Calculations on Ti<sub>3</sub>Sn [#225] with DFT-PBE yield an atomic volume of 18.2 Å³/atom.
With SevenNet-0+D3(BJ) (machine-learned potential), we obtain for Ca<sub>2</sub>CdSnCl<sub>8</sub> [#99] an atomic volume of 26.8 Å³/atom.
With DFT-PBEsol, we obtain for LaAl<sub>6</sub> [#125] an atomic volume of 20.2 Å³/atom.
With r2SCAN+D3(BJ), we obtain for Sn<sub>3</sub>S<sub>4</sub>Se<sub>2</sub> [#8] (-1.5% (001) biaxial strain) an atomic volume of 23.6 Å³/atom.
Calculations on ordered Ga<sub>0.5</sub>Al<sub>0.5</sub>As [#8] ([100] axis strained uniaxially by -0.75%) with CHGNet 0.3.0 (machine-learned potential) yield an atomic volume of 23.6 Å³/atom.
With PBE+D3(BJ), we obtain for GeSSe [#156] an atomic volume of 20.8 Å³/atom.
Calculations on InB3N4 [P3m1] with SevenNet-l3i5 (machine-learned potential) yield an atomic volume of 8.0 Å³/atom.
Calculations on LaNiSnH2 [P63/mmc] with DFT-r2SCAN yield an atomic volume of 14.8 Å³/atom.
With DFT-PBE, we obtain for elemental tin [#221] an atomic volume of 29.4 Å³/atom. In experiments on Sn (I41/amd), the volume is 27.05 Å³/atom (diffraction).
Calculations on La<sub>2</sub>GaScO<sub>6</sub> [#123] (at 10 GPa) with MACE-MPA-0 (machine-learned potential) yield an atomic volume of 12.1 Å³/atom.
Calculations on boron thiophosphate [#23] (+2.4% (001) biaxial strain) with CHGNet 0.3.0+D3(BJ) (machine-learned potential) (remark: doubtful: it relaxed to a cell whose proportions differ from the given one's by over 8%) yield an atomic volume of 20.2 Å³/atom. Experiment gives unstrained BPS4 (I222) a volume of 22.15 Å³/atom (diffraction).
Calculations on zinc metatitanate [#33] with DFT-PBE yield an atomic volume of 10.4 Å³/atom.